First-principles data

## Mg2Au4CuSn [R-3m]
r²SCAN results
cell volume per atom: 17.6 Å³ per atom

## Co₂PdNi₃ [C2/m, no. 12]
EAM (force field) results
cell volume per atom: 11.8 Å³ per atom

## BaCa₃Sr₄Cd₈ [R3m, no. 160]
PET-OMat-S (machine-learned potential) results
cell volume per atom: 36.3 Å³ per atom

## NbMnRuIr [F-43m]
SevenNet-l3i5 (machine-learned potential) results
cell volume per atom: 15.2 Å³ per atom

## hafnium nitride (HfN) [P6₃/mmc, no. 194]
MACE-MPA-0 (machine-learned potential) results
cell volume per atom: 11.7 Å³ per atom
observed: HfN (Fm-3m): volume 11.53 Å³/atom (diffraction)

## SrGeF [C2/m, no. 12]
PET-MAD-S 1.6+D3(BJ) (machine-learned potential) results
cell volume per atom: 20.5 Å³ per atom

## CsRb2K2LiBi2 [R-3m]
mBEEF results
cell volume per atom: 43.3 Å³ per atom

## vacancy-ordered double perovskite rubidium hexabromopalladate
r²SCAN results
cell volume per atom: 32.0 Å³ per atom
observed: volume 27.94 Å³/atom (diffraction)

## CdHg₃S₂Te₂ [Amm2, no. 38]
TM results
cell volume per atom: 30.0 Å³ per atom

## MnPt₃Sb₈ [R3̄, no. 148]
PBEsol results
remark: not the ground state
cell volume per atom: 22.4 Å³ per atom

## RbScTe₂ [R3̄m, no. 166]
PBEsol results
cell volume per atom: 32.8 Å³ per atom

## Hf₃Zr₆N [Cmc2₁, no. 36]
PBEsol results
cell volume per atom: 20.4 Å³ per atom

## Pd8Si [I4/mmm]
SOGGA results
cell volume per atom: 14.0 Å³ per atom

## Li₄OBr₂ [Fmmm, no. 69]
PBEsol+D3 results
cell volume per atom: 14.4 Å³ per atom

## La₂Pd₂Pt₂AgGa₃ [I2₁2₁2₁, no. 24]
PBEsol results
cell volume per atom: 19.3 Å³ per atom

## ordered Cd₀.₅Hg₀.₅S [Fdd2, no. 43]
PET-OMat-S (machine-learned potential) results
cell volume per atom: 26.6 Å³ per atom